{"formula": "GaP", "case": "at 1 GPa", "xc": "DFT (r2SCAN)", "calculated band gap [eV]": 1.89, "measured": "GaP (zincblende, F-43m) at ambient pressure: band gap = 2.25 eV (indirect)"}
{"formula": "Ni3Pb", "sg": "Pm-3m", "xc": "DFT (LDA)", "calculated band gap [eV]": 0.00}
{"formula": "AlBN2", "sg": "P-4m2", "xc": "DFT (PBE)", "calculated band gap [eV]": 3.07}
{"formula": "CuZnSTe", "sg": "R3m", "xc": "DFT (r2SCAN)", "remark": "doubtful", "calculated band gap [eV]": 0.00}
{"formula": "InGa2PSb2", "sg": "I-4m2", "xc": "DFT (LDA)", "calculated band gap [eV]": 0.00}
{"formula": "hcp Re", "sg": "P63/mmc", "case": "-1.5% biaxial strain in the (10-10) plane", "xc": "DFT (PBEsol)", "calculated band gap [eV]": 0.00, "measured": "unstrained Re (P63/mmc): band gap = 0 eV (a metal, no gap)"}
{"formula": "ZrCu2Al", "sg": "Fm-3m", "case": "on the lattice of ZrCu2In", "xc": "DFT (r2SCAN)", "calculated band gap [eV]": 0.00}
{"formula": "rock-salt KBr", "sg": "Fm-3m", "xc": "HSE06@PBE", "calculated band gap [eV]": 5.59, "measured": "band gap = 7.5 eV (rock-salt, approximate)"}